Simulation summary

r2SCAN run on L10 TiGa (P4/mmm, #123) finished: average volume per atom = 15.4 Å³ per atom
MACE-MPA-0 (machine-learned potential) run on tetragonal Na₂Zn (I4/mcm, #140) (remark: doubtful: it relaxed to a cell whose proportions differ from the given one's by over 8%; without LO-TO splitting) finished: highest Γ-point phonon frequency = 171 cm-1
PBEsol+D3(BJ) run on tetragonal NaInTe₂ (I4/mcm, #140), 0.5 GPa finished: effective mass of electrons = 0.23 mₑ
r²SCAN+SOC run on orthorhombic lanthanum dititanate (Cmc2₁, #36), +1.2% [010]/[100] shear strain finished: effective mass of electrons = 1.55 mₑ
PBEsol run on monoclinic ordered Mg₀.₇₅Zn₀.₂₅S (Cm, #8) finished: average Mg-site bond length (4 nearest neighbors) = 2.436 Å
rev-vdW-DF2 run on orthorhombic Nb₃CN₂ (Immm, #71) finished: near-Fermi-level density of states (DOS, window half-width ≈ 0.2 eV) = 0.432 states/eV per atom
PET-OMat-S (machine-learned potential) run on hexagonal TaRuN₂ (P6̄m2, #187) finished: heat of formation = -0.15 eV atom⁻¹
PET-OMat-S (machine-learned potential) run on D03 Fe₃Ga (Fm3̄m, #225) finished: average volume per atom = 11.9 Å³ per atom; vs expt.: Fe3Ga (Pm-3m): volume = 12.45 Å³/atom (diffraction)
PET-MAD-S 1.6 (machine-learned potential) run on tetragonal BaAl₄ (I4/mmm, #139), -1.5% biaxial strain parallel to (100) finished: average volume per atom = 23.1 Å³ per atom
Stillinger-Weber (force field) run on trigonal CdHgSTe (P3m1, #156), +1.6% biaxial strain parallel to (0001) finished: E(ε) − E(0) = 4.263 meV/atom, avg. in-plane stress (+ = tension) = 1.469 GPa
PBEsol run on tetragonal Mn₃PtN (P4̄m2, #115), -1.2% biaxial strain parallel to (001) finished: average volume per atom = 11.1 Å³ per atom; vs expt.: unstrained Mn3PtN (Pm-3m): volume = 12.53 Å³/atom (diffraction)
PBEsol+D3 run on monoclinic Au₂BiSbS₄ (Cc, #9) finished: effective mass of electrons = 0.58 mₑ
PET-MAD-S 1.6 (machine-learned potential) run on orthorhombic TiVGe₂Si₂ (F222, #22) finished: polycrystalline shear modulus in the Voigt-Reuss-Hill approximation = 109.8 GPa, Young's modulus (Voigt–Reuss–Hill average) = 260.2 GPa
PBE0 run on trigonal Mo₂SSeTe₂ (P3m1, #156), +2% biaxial strain parallel to (0001) (remark: doubtful) finished: calculated lowest direct bandgap = 0.925 eV
LDA run on monoclinic Ga₂InN₃ (C2/m, #12) (remark: doubtful: it includes the strain energy of another functional's geometry) finished: heat of formation = -0.17 eV atom⁻¹
r2SCAN run on LaLuTaNbO8 (P2), -1% biaxial strain in the (010) plane finished: calculated E_gap = 3.97 eV
PBEsol run on cubic manganese disulfide (Fd3̄m, #227), FM state finished: heat of formation = -0.59 eV atom⁻¹; vs expt.: MnS2 (hauserite, Pa-3): formation enthalpy = -223.8 kJ/mol (298.15 K)
PBE run on trigonal HfMoN₂ (P3̄m1, #164) (remark: doubtful) finished: near-Fermi-level density of states (DOS, window half-width ≈ 0.2 eV) = 0.279 states/eV per atom
LDA run on rhombohedral Sn₂SiC₂ (R3m, #160) finished: average volume per atom = 16.2 Å³ per atom
LDA run on rhombohedral SnSi₄C₃Ge₂ (R3m, #160), 8 GPa finished: average volume per atom = 14.2 Å³ per atom
PET-MAD-S 1.6 (machine-learned potential) run on tetragonal ordered Na₂S₀.₅Se₀.₅ (P4/mmm, #123), -2% biaxial strain parallel to (001) finished: E(ε) − E(0) = 3.500 meV/atom, avg. in-plane stress (+ = tension) = -1.178 GPa
PBE run on tetragonal La₂CuMg (P4/mmm, #123) finished: average volume per atom = 27.7 Å³ per atom
PBE run on tetragonal MnPd₂Sb (P4/mmm, #123), FM state finished: heat of formation = -0.25 eV atom⁻¹
AM05 run on B1 zirconium carbide finished: average volume per atom = 12.7 Å³ per atom; vs expt.: volume = 12.98 Å³/atom (298 K, diffraction)
PBE run on C14 TaCr₂, 15 GPa finished: near-Fermi-level density of states (DOS, window half-width ≈ 0.4 eV) = 0.920 states/eV per atom
PBE+D3(BJ) run on monoclinic WMo₂S₆ (Cm, #8), -0.75% [010] uniaxial strain finished: average volume per atom = 17.2 Å³ per atom
PBEsol run on orthorhombic Na₅LiSe₆ (Amm2, #38) finished: near-Fermi-level density of states (DOS, window half-width ≈ 0.4 eV) = 0.326 states/eV per atom
LDA run on trigonal W₄S₃Se₄Te (P3m1, #156) (remark: doubtful: it includes the strain energy of another functional's geometry) finished: heat of formation = -0.67 eV atom⁻¹
rev-vdW-DF2 run on monoclinic MgGeO₂ (C2/m, #12), 5 GPa finished: mh* (harmonic average over directions) = 0.631 mₑ
SCAN run on CuAu-ordered In₀.₅Ga₀.₅Sb (P4̄m2, #115) finished: calculated E_gap = 0.00 eV; vs expt.: In0.5Ga0.5Sb (alloy, F-43m): band gap = 0.34 eV
PBEsol run on monoclinic TaNbO₅ (Cm, #8), +2.25% [100]/[010] shear strain finished: E(ε) − E(0) = 0.416 meV/atom, stress in shear = 0.425 GPa
PBE0 run on rhombohedral ordered PbS₀.₇₅Se₀.₂₅ (R3̄m, #166) finished: calculated E_gap = 1.24 eV